{"formula": "hexagonal-diamond Ge", "sg": "P63/mmc", "case": "-2.25% uniaxial strain along [11-20]", "xc": "GFN1-xTB (tight binding)", "remark": "without LO-TO splitting", "top optical phonon [cm⁻¹]": 241, "expt.": "unstrained Ge (4-layer polytype, P63/mmc): highest zone-centre phonon 299 cm⁻¹ (powder, Raman)"}
{"formula": "NbSe2", "case": "sheet, +1% uniaxial strain along a shortest lattice vector", "xc": "GFN1-xTB (tight binding)", "density of states within about 0.2 eV of the Fermi level [states/eV per atom]": 1.605, "energy relative to the unstrained cell [meV/atom]": 0.197, "uniaxial stress, positive in tension [N/m]": 0.152}
{"formula": "tetragonal CoBe3O4", "sg": "I-42m", "xc": "PBEsol+U", "net moment [μB per atom]": 0.38}
{"formula": "orthorhombic PAsO4", "sg": "Pnma", "xc": "rev-vdW-DF2", "hole mass (harmonic mean over directions) [m_e]": 4.138}